DFT results

1. NaI (Fm-3m), at 2 GPa: PBE theoretical bandgap 4.1 eV; vs experiment: NaI (Fm-3m) at ambient pressure: band gap = 5.9 eV (300 K, Tl-activated scintillator)
2. ZrTiO4 (zirconium titanate) (#119), -2% biaxial strain in the (001) plane: MACE-MPA-0+D3(BJ) (machine-learned potential) total energy per atom referenced to zero strain 8.480 meV per atom, average in-plane stress (tensile positive) -5.191 GPa
3. Bi8Te9 (#166), -2% biaxial strain in the (0001) plane: r2SCAN+D3(BJ) total energy per atom referenced to zero strain 6.090 meV per atom, average in-plane stress (tensile positive) -1.416 GPa
4. CdMg3S4 (#156): PBE cell volume per atom 24 Å3/atom
5. Au10InBi (#5), -1.5% biaxial strain in the (100) plane, other dimensions held: PET-OMat-S (machine-learned potential) total energy per atom referenced to zero strain 6.395 meV per atom, average in-plane stress (tensile positive) -3.737 GPa
6. Ta4SeTe, 2D sheet: PBE theoretical bandgap 0.0 eV
7. Al (aluminum): PBEsol+SOC density of states N(E) averaged over approximately E_F ± 0.2 eV 0.400 states/eV per atom, mean Fermi velocity ⟨v_F⟩ 15.02 10⁵ m/s
8. CdTeO4 (cadmium tellurate) (#216), at 1.5 GPa: LDA electron effective mass 0.30 m₀
9. cubic perovskite potassium bismuthate (#221): PW91 density of states N(E) averaged over approximately E_F ± 0.2 eV 0.426 states/eV per atom
10. RuFe3Si4 (R3): PBE Voigt–Reuss–Hill shear modulus 125.5 GPa, polycrystalline Young's modulus (Hill) 315.7 GPa, C11 383.4 GPa, C12 130.8 GPa, C13 126.2 GPa, C33 418.7 GPa
11. HfN (hafnium mononitride) (#225), on the lattice of NbN: PBEsol (remark: without LO-TO splitting) highest-frequency Γ mode without LO–TO splitting 588 cm⁻¹
12. NaGdSSe (#160), +1.5% biaxial strain in the (0001) plane: PBEsol largest local magnetic moment (spin contribution) 6.773 μ_B, total energy per atom referenced to zero strain 3.212 meV per atom, average in-plane stress (tensile positive) 1.482 GPa
13. CdMnSeTe (#160), +2% uniaxial strain along [0001]: SCAN (remark: not the ground state) theoretical bandgap 0.7 eV
14. Mg3Zn4O7 (#160), R3m order with 43% unlike pairs: PBE cell volume per atom 12 Å3/atom
15. defect chalcopyrite cadmium gallium selenide: PET-OMAD-S (machine-learned potential) cell volume per atom 25 Å3/atom; vs experiment: volume = 25.28 Å³/atom (diffraction)
16. VNbCO (#160): PBE formation enthalpy -1.2 eV/atom
17. Ge2Al2S5 (#164): PET-OMat-S (machine-learned potential) (remark: doubtful: it includes the strain energy of another functional's geometry) formation enthalpy -0.6 eV/atom
18. Li2IrCd (F-43m): PBEsol cell volume per atom 15 Å3/atom
19. Hg2NBr (bromide of Millon's base) (#160): PET-OMat-S+D3(BJ) (machine-learned potential) formation enthalpy 0.4 eV/atom; vs experiment: Hg2NBr (phase not stated): formation enthalpy = 15 kcal/mol
20. Al6S7 (#11): PBE crystal density 2.650 g/cm3, average distance from each atom to its closest neighbor 2.402 angstrom, lattice constant a 8.447 angstrom, lattice parameter b 3.601 angstrom, unit-cell parameter c 16.20 angstrom, cell angle beta (conventional cell) 100.7 °
21. WPI (P-6m2): rev-vdW-DF2 formation enthalpy 0.2 eV/atom
22. Ti3NbSi2Pb2 (#47), at 16 GPa: PBE density of states N(E) averaged over approximately E_F ± 0.2 eV 0.652 states/eV per atom
23. Al3GaP4 (#215): GFN1-xTB (tight binding) cell volume per atom 22 Å3/atom
24. K (potassium metal) (#229), at 4 GPa: revPBE density of states N(E) averaged over approximately E_F ± 0.2 eV 0.677 states/eV per atom, mean Fermi velocity ⟨v_F⟩ 7.950 10⁵ m/s, unscreened plasma energy averaged over polarisation directions 4.771 eV, direction-averaged ρλ 16.87 10⁻¹⁶ Ω m²; vs experiment: K (Im-3m) at ambient pressure: plasma energy = 3.9 eV